Calculated properties

- TaNbC2 [P-6m2], at 5 GPa, started as P3m1: PBE lattice parameter a 3.675 Å, c 4.412 Å, crystallographic density Dx 9.583 g/cc, mean nearest-neighbour distance 2.122 Å, shortest Nb nearest-neighbor distance 2.122 Å
- ordered K0.5Na0.5Cl [P-3m1], (0001) plane strained biaxially by +1.5%: PET-OMat-S (machine-learned potential) strain energy 1.529 meV atom⁻¹, mean biaxial stress (tension positive) 0.575 GPa
- MgCdSn2O6 [R3], -2% biaxial strain in the (0001) plane: PBE lattice parameter a 5.346 Å, c 14.90 Å, crystallographic density Dx 6.352 g/cc, mean nearest-neighbour distance 2.074 Å, min. Sn–1NN distance 2.049 Å, longest center-to-vertex distance in the Sn coordination polyhedron 2.138 Å
- fcc copper: rev-vdW-DF2 C44 78.84 GPa; vs observed: C44 75.4 GPa (at room temperature, by averaging published measurements, on single crystals)
- AgSn [P-6m2]: PBEsol formation energy 0.07 eV atom⁻¹
- AlBSb2, freestanding sheet: PBEsol mean 2D Young's modulus 56.69 N/m
- LuAl3O6 [R3]: PBE+D3 (remark: doubtful: it includes the strain energy of another functional's geometry) formation energy -3.16 eV atom⁻¹
- Mg4SeTe3 [P3m1]: SCAN atomic volume 31.6 A^3/atom
- In2Ga4NSb5 [P3m1]: PET-OMAD-S (machine-learned potential) formation energy 0.11 eV atom⁻¹
- lanthanum scandium oxide [P3m1]: HSE06 calculated bandgap energy 5.20 eV; vs observed: LaScO3 (Pnma): band gap 6.0 eV (onset of optical conductivity)
- indium sesquioxide [C2/m]: PBEsol average distance from the In site to the atoms in its nearest-neighbour shell 2.163 Å
- rutile-type silicon(IV) oxide, +4.5% [110] uniaxial strain: CHGNet 0.3.0 (machine-learned potential) strain energy 21.52 meV atom⁻¹, σ_uniaxial (tensile > 0) 18.75 GPa
- In3GaSe2S2 [P3m1], -1.5% biaxial strain in the (0001) plane: r²SCAN+D3(BJ) harmonic mean of the directional hole effective masses 0.339 m_0
- WV3P4 [P-3m1]: PBEsol formation energy -0.81 eV atom⁻¹
- LiBiPb2O6 [R3], (0001) plane strained biaxially by -1.5%: PBEsol atomic volume 13.7 A^3/atom
- ordered Zr0.25Hf0.75O2 [Cmmm]: LDA crystallographic density Dx 8.530 g/cc, mean nearest-neighbour distance 2.068 Å, lattice parameter a 6.778 Å, b-axis length 6.785 Å, c 6.390 Å, avg. NN distance at the Hf site (6 neighbors) 2.069 Å
- BaSrZr2O6 [Amm2]: WC conduction-band effective mass 0.52 m_0
- LaNiZn2 [Cmmm], +3.6% uniaxial strain along [010]: PBEsol DOS within ~0.2 eV of EF 0.613 states/eV per atom, σ_uniaxial (tensile > 0) 2.461 GPa
- CuHg3 [I4/mmm]: MACE-MPA-0 (machine-learned potential) relative total energy (Pm-3m phase taken as zero) -4.57 meV atom⁻¹
- Heusler MnCo2Ga: PW91 DOS within ~0.2 eV of EF 0.541 states/eV per atom, ⟨vF⟩ 1.956 10⁵ m/s, spin polarisation in the vicinity of the Fermi level 75.52 %, largest on-site spin moment 2.623 μB; vs observed: ordered moment 3 μB (L21, for Mn)
- cubic barium zirconium oxide [Pm-3m]: B3LYP calculated direct gap Eg,dir 5.223 eV; vs observed: smallest direct gap 4.86 eV (cubic perovskite, UV-visible transmittance)
- ordered Mg0.75Zn0.25O [Pmmm], -3% [100] uniaxial strain: rigid-ion Morse (force field) strain energy 7.481 meV atom⁻¹, σ_uniaxial (tensile > 0) -8.666 GPa
- BaSrRuO4 [I4mm], (001) plane strained biaxially by -3%: PBEsol atomic volume 13.5 A^3/atom
- InGaN2 [P3m1], at 9 GPa: PBEsol+D3 atomic volume 12.7 A^3/atom